Computed values

Calculations on C5N4 in R3c with r2SCAN+rVV10 yield a V/N of 13.8 Å³ per atom.
Calculations on BaSc2O4 in Pnma with r²SCAN yield a theoretical lowest direct bandgap of 3.55 eV.
With r²SCAN, we obtain for Ca2MgO3 in P-3m1 a V/N of 12.2 Å³ per atom.
With PBEsol, we obtain for VPd5Te2 in I4/mmm a magnetization M of 0.00 μB/atom.
With r²SCAN, we obtain for Zn2O in P63mc a magnetization M of 0.00 μB/atom.
Calculations on Co3Au in Pbcm with r²SCAN yield a site magnetic moment (max.) of 2.02 μB and a Fermi-level spin polarization magnitude of 64 %.
Calculations on Tc3Mn2C in P4_132 with r²SCAN yield a K0 of 231 GPa.
Calculations on LuCuO3 in P63cm with r2SCAN+U yield a magnetization M of 0.00 μB/atom.
With r2SCAN+U, we obtain for TiSi2O5 in P-1 (remark: the magnetic order is undecided) a site magnetic moment (max.) of 0.70 μB, a Js of 0.11 T and an energy of the lowest non-ferromagnetic order relative to the ferromagnetic state of 0.0 meV per magnetic atom.
Calculations on CsCl-type HfNi with r²SCAN yield a formation energy per atom of -0.39 eV/atom. As measured, HfNi (Cmcm) has a formation enthalpy of -96.7 kJ/mol (by direct synthesis calorimetry).
With r²SCAN, we obtain for Cu6In9W5O20 in P-1 (no spin) a formation energy per atom of -1.50 eV/atom.
Calculations on PbTiO2 in I-4m2 with r2SCAN+U+rVV10 yield a formation energy per atom of -2.10 eV/atom.
Calculations on WNiBe in Pnma with r²SCAN yield a ρ of 12.71 g/cc, an energy relative to the most stable decomposition products of 119 meV/atom, a cohesive energy Ec of 5.66 eV/atom and a density of states at the Fermi level of 0.46 per eV per atom.
With r2SCAN+rVV10, we obtain for ScBi3As4 in P3m1 a V/N of 25.9 Å³ per atom.
With r²SCAN, we obtain for Ga7C in C2/m a formation energy per atom of 0.04 eV/atom.
Calculations on TiTaF7 in P2_1 with r2SCAN+U+rVV10 yield a ρ of 5.46 g/cc and an energy relative to the most stable decomposition products of 47 meV/atom.
With G0W0 from HSE06 with spin-orbit coupling, we obtain for Na2HgGe in P6_3/mmc (start: HSE06) a G₀W₀ margin of the topological class of 0.33 eV.
Calculations on Fe2Al9 in P21/c with r²SCAN yield a formation energy per atom of -0.14 eV/atom.
Calculations on Mn2VS4 in P-1 with HSE06+D3 yield a V/N of 17.6 Å³ per atom.
Calculations on Cu4VO4 in P2_1/m with HSE06 yield a formation energy per atom of -1.14 eV/atom.
With PET-MAD, harmonic, on a structure that the potential relaxed and DFT didn't, we obtain for TaSi in P2_13 a lowest Γ-point optical phonon frequency from a machine-learned potential (negative if imaginary) of 110 cm-1, a highest Γ-point phonon frequency without LO-TO splitting (machine-learning potential) of 420 cm-1, a phonon ω_min over cell-doubling q (ML potential, < 0 if imaginary) of 74 cm-1, an imaginary soft-mode frequency from an ML potential (most negative value, 0 if none) of 0 cm-1, a phonon ω_max (MLIP) of 420 cm-1 and an average vibrational frequency calculated with a machine-learned force field of 221 cm-1.
With r2SCAN+rVV10, we obtain for the (112) face of Ba5Bi2O2 in P4/mmm a surface formation energy of 0.59 J m⁻².
With r²SCAN, we obtain for GdS2 in P21/c a ρ of 5.91 g/cc, an energy relative to the most stable decomposition products of 5 meV/atom and a cohesive energy Ec of 5.29 eV/atom. Experiment gives GdS2 (phase not stated) a density of 5.98 g/cm³ (x-ray).
With anisotropic Eliashberg theory in PBEsol, we obtain for Zr5NbC5 in C2/m a critical temperature within the anisotropic Migdal–Eliashberg formalism of 0.3 K.
Calculations on TiNbSn2 in P2/m with r²SCAN (remark: the magnetic order is undecided) yield a site magnetic moment (max.) of 0.24 μB, a Js of 0.00 T, a Fermi-level spin polarization magnitude of 0.00 % and an energy of the lowest non-ferromagnetic order relative to the ferromagnetic state of 0.0 meV per magnetic atom.
Calculations on Cu4SnTe4 in I4/mmm with r2SCAN+rVV10 yield a magnetization M of 0.00 μB/atom.
Calculations on the (110) face of NaMoSi2O6 in C2/c with r²SCAN yield a surface formation energy of 1.31 J m⁻².
Calculations on CuFeO2 in Pnma with HSE06 yield a theoretical lowest direct bandgap of 3.01 eV, a ρ of 4.69 g/cc and an energy relative to the most stable decomposition products of 52 meV/atom. Measurements on CuFeO2 (delafossite, R-3m) find a density of 5.41 g/cm³ (natural mineral).
Calculations on the (100) face of Sr2Os2O7 in Fd-3m with r²SCAN yield a surface formation energy of 1.26 J m⁻².
Calculations on BiOS in Cmce with r2SCAN+rVV10 yield a formation energy per atom of -0.93 eV/atom.
Calculations on PdC in R-3m with r2SCAN+rVV10 yield a formation energy per atom of 0.33 eV/atom.
Calculations on Cs2HgPb in Cmcm with r2SCAN with spin-orbit coupling yield an Eg (r2SCAN+SOC) of 0.64 eV.